Computed values

Co2Te3 [#193]; r2SCAN+rVV10; volume 20.5 Å³/atom
Mn2AlGe2 [Cmmm]; DFT-r2SCAN; volume 16.9 Å³/atom
Te2Se2O3 [#5]; r2SCAN+rVV10; volume 20.3 Å³/atom
Ti5AlSb2 [#140]; DFT-r2SCAN; volume 17.8 Å³/atom
Y2TaTe5 [#2]; r2SCAN+rVV10; volume 32.1 Å³/atom
Lu2Y2FeCo3C4 [#115]; DFT-r2SCAN; volume 14.9 Å³/atom
ZnAl2S4 [#227]; DFT-r2SCAN; volume 17.9 Å³/atom; vs measured: volume = 17.88 Å³/atom (diffraction)
GeSe3 [#9]; r2SCAN+rVV10; volume 27.3 Å³/atom
Y4B3 [#47]; DFT-r2SCAN; volume 20.1 Å³/atom
CoNi5 [P-62m]; DFT-r2SCAN; volume 10.5 Å³/atom
YAl3S6 [#15]; r2SCAN+rVV10; volume 20.2 Å³/atom
Al3Si [P4/mmm]; DFT-r2SCAN; volume 15.9 Å³/atom